DFT results

| formula | space group | system | experimental value | theory | result |
|---|---|---|---|---|---|
| Al9InMg5Te20 | #82 | - | - | HSE06 hybrid DFT | calculated VBM–CBM gap 2.8 eV |
| Ir3RhSi2 | #11 | - | - | r2SCAN meta-GGA | atomic volume 13 Å³/atom |
| IrNaS2 | #166 | - | - | r2SCAN+rVV10 | atomic volume 17 Å³/atom |
| Al2Cu3O6Y | #12 | - | - | HSE06 hybrid DFT | calculated minimum direct band gap 3.42 eV; calculated E_gap with SO coupling 3.42 eV |
| Ag18AuHg3In6 | #12 | - | - | r2SCAN meta-GGA | volumetric mass density 10.80 g/cm^3; energy relative to competing phases 30 meV per atom; cohesion energy 2.57 eV per atom; electronic density of states at the Fermi level N(EF) 0.31 per eV per atom |
| Ga2InTe3 | #12 | Cd-for-In substitution | - | the study of a defect (r2SCAN+rVV10, against HSE06's band edges) | defect formation energy at mid-gap under the most favorable growth conditions 0.33 eV |
| BiFMo2O7 | #2 | - | - | r2SCAN+rVV10 | E_f -2.1 eV per atom |
| Ir2Mo3O12 | #60 | - | - | r2SCAN+U | volumetric mass density 5.11 g/cm^3; energy relative to competing phases 61 meV per atom |
| Sr2MnTaO6 | I4/m | - | - | r2SCAN meta-GGA | compression modulus 159 GPa |
| Fe4In2Mn2ScSn4 | #65 | - | - | r2SCAN meta-GGA | E_f -0.1 eV per atom |
| Na3Se4V | #62 | - | - | r2SCAN+rVV10 | E_f -1.1 eV per atom |
| Pt3Th | #194 | - | - | DFT (PBEsol) | compression modulus 199 GPa |
| GeMgN2 | #122 | - | GeMgN2 (Pna21): density = 4.41 g/cm³ (X-ray density, X-ray powder diffraction) | r2SCAN meta-GGA | volumetric mass density 4.43 g/cm^3; energy relative to competing phases 27 meV per atom; cohesion energy 4.50 eV per atom |
| HgSbTeF7 | P-1 | - | - | r2SCAN+rVV10 | modulus of rigidity 6 GPa; Young's modulus 17 GPa |
| Ga4Si3P3N13 | P-43n | - | - | DFT (PBEsol) | modulus of rigidity 102 GPa; Young's modulus 258 GPa |
| SSe | #148 | - | - | r2SCAN meta-GGA | compression modulus 10 GPa |
| Hf2O6Ti | #60 | - | - | derived from HSE06, and from the study of self-trapping (r2SCAN, with the carrier's self-interaction removed), with any spin-orbit correction | calculated bandgap with any SOC correction, minus the depth of the electron polaron level 3.50 eV |
| S2SeZn3 | #119 | - | - | r2SCAN meta-GGA | atomic volume 21 Å³/atom |
| BaPb7Zr7TcO24 | R3 | - | - | r2SCAN meta-GGA | volumetric mass density 7.85 g/cm^3; energy relative to competing phases 36 meV per atom |
| Al10BeGa2O24Zn5 | #5 | - | - | HSE06 hybrid DFT | calculated VBM–CBM gap 5.9 eV |
| S16SrZn15 | #6 | - | - | DFT (PBEsol) | calculated VBM–CBM gap 2.1 eV |
| Au2MgSc | #225 | - | - | r2SCAN meta-GGA | volumetric mass density 10.47 g/cm^3; energy relative to competing phases -19 meV per atom; cohesion energy 3.93 eV per atom; electronic density of states at the Fermi level N(EF) 0.47 per eV per atom |
| BeNa2Se4Si | #82 | - | - | r2SCAN meta-GGA | vertical energy gap from the conduction band edge to the next band up 0.33 eV; minimum energy spacing between the highest and second-highest valence bands near the band edge 0.49 eV; hole effective mass in the lightest direction 0.41 m₀; effective hole mass mh* along the direction of largest mass 1.00 m₀; absolute VBM offset between spin channels 0.00 eV; energy separation to the next band at the valence band maximum 0.57 eV |
| AgAlO2 | P63/mmc | - | AgAlO2 (Pna21): band gap = 2.8 eV (powder) | r2SCAN meta-GGA | calculated VBM–CBM gap 1.9 eV |